First-principles data

With LDA, we obtain for CoNiSnSi (space group P4mm) (-1.5% biaxial strain in the (001) plane) an average band velocity magnitude at E<sub>F</sub> of 3.612 10⁵ m/s, an E(ε) − E(0) of 2.272 meV atom⁻¹ and a direction-averaged in-plane stress σ<sub>ip</sub> (positive for tension) of -1.690 GPa.
With GFN1-xTB (tight binding), we obtain for ordered Sn<sub>0.25</sub>Ge<sub>0.375</sub>Si<sub>0.375</sub> (space group Cm) (remark: without LO-TO splitting) a highest Γ-point phonon frequency of 435 1/cm.
With PBE, we obtain for Cr4Tl13Si4 (space group Imm2) an a of 9.031 Å, a unit-cell parameter b of 9.033 Å and a lattice parameter c of 12.79 Å.
With LDA, we obtain for ordered Mg<sub>0.5</sub>Cd<sub>1.5</sub>SnO<sub>3</sub> (space group P3m1) an electronic DOS in a window of about ±0.4 eV centered on the Fermi energy of 0.142 states/eV per atom.
With PBE, we obtain for Ba2HgFeS4 (space group P4/mmm) a magnetic moment per atom of 0.40 μ_B/atom.
With PBEsol, we obtain for BaY<sub>2</sub>MnO<sub>5</sub> (space group Immm) (-1.6% [100] uniaxial strain) a volume of 13.6 Å³/atom.
Calculations on fcc Ir (space group Fm-3m) (at 20 GPa) with PET-OMAD-S (machine-learned potential) yield a volume of 13.4 Å³/atom. Experimentally, Ir (Fm-3m) at ambient pressure has a volume of 14.15 Å³/atom (diffraction).
With PBEsol, we obtain for GeSi2N4 (space group Pm) a theoretical band-gap energy of 3.94 eV.